{"formula": "MnRu2Ga", "sg": "R-3m", "case": "(10-10) biaxial strain, ε = +0.75%", "xc": "r2SCAN meta-GGA", "calculated bandgap energy [eV]": 0.00}
{"formula": "AgTi7", "sg": "Fm-3m", "xc": "MACE-MPA-0 (machine-learned potential)", "remark": "without LO-TO splitting", "highest phonon wavenumber at q = 0 (without LO–TO splitting) [cm-1]": 184}
{"formula": "URhAl", "sg": "P-62m", "xc": "HISS", "total magnetic moment per atom [μ_B/atom]": 0.74, "experiment": "net moment = 0.35 μB/atom (at 2 K, by magnetometry, on a single crystal)"}
{"formula": "HfZr2TiO8", "sg": "C222", "case": "(010) biaxial strain, ε = -1.5%", "xc": "HSE06 hybrid DFT", "calculated bandgap energy [eV]": 4.75}